monoclinic Li5CuS3 (Pm, No. 6)
functional: DFT-r2SCAN
V/N: 15 A^3/atom

tetragonal LaFeSnH (P4/nmm, No. 129)
functional: DFT-r2SCAN
V/N: 19 A^3/atom

orthorhombic Cu2GaAlSe4 (Pmn21, No. 31), spin-paired calculation
functional: DFT-r2SCAN
V/N: 22 A^3/atom

trigonal CaHgI3 (P-31m, No. 162)
functional: r2SCAN+rVV10
V/N: 40 A^3/atom

orthorhombic cesium tetrafluoromanganate(II) (Cs2MnF4) (Pnma, No. 62)
functional: r2SCAN+U
V/N: 23 A^3/atom

ScPb2 (Cmcm)
functional: DFT-r2SCAN
V/N: 26 A^3/atom

tetragonal Na2LaBiS4 (I-4m2, No. 119)
functional: rev-vdW-DF2
V/N: 24 A^3/atom

MnFeSiO4 (Ima2)
functional: r2SCAN+U
V/N: 10 A^3/atom

triclinic Cs3MoO3 (P-1, No. 2)
functional: DFT-r2SCAN
V/N: 26 A^3/atom

monoclinic magnesium indium selenide (MgIn2Se4) (P21/m, No. 11)
functional: r2SCAN+rVV10
V/N: 27 A^3/atom

Rb3SbBrCl5 (P1)
functional: r2SCAN+rVV10
V/N: 34 A^3/atom

hexagonal KCaAs (P63/mmc, No. 194)
functional: DFT-r2SCAN
V/N: 27 A^3/atom

orthorhombic zirconium oxysulfide (ZrOS) (Pnma, No. 62)
functional: DFT-PBE
V/N: 15 A^3/atom
experiment: ZrOS (P213): volume 15.40 Å³/atom (diffraction)

K2HgSnSe4 (I-42m)
functional: DFT-PBE
V/N: 30 A^3/atom
experiment: volume 28.27 Å³/atom (diffraction)

Li2Ni7Si3 (I4/mmm)
functional: DFT (LDA)
V/N: 10 A^3/atom

Heusler MnCoGa2 (Fm-3m)
functional: DFT-r2SCAN
V/N: 13 A^3/atom
experiment: volume 12.47 Å³/atom (diffraction)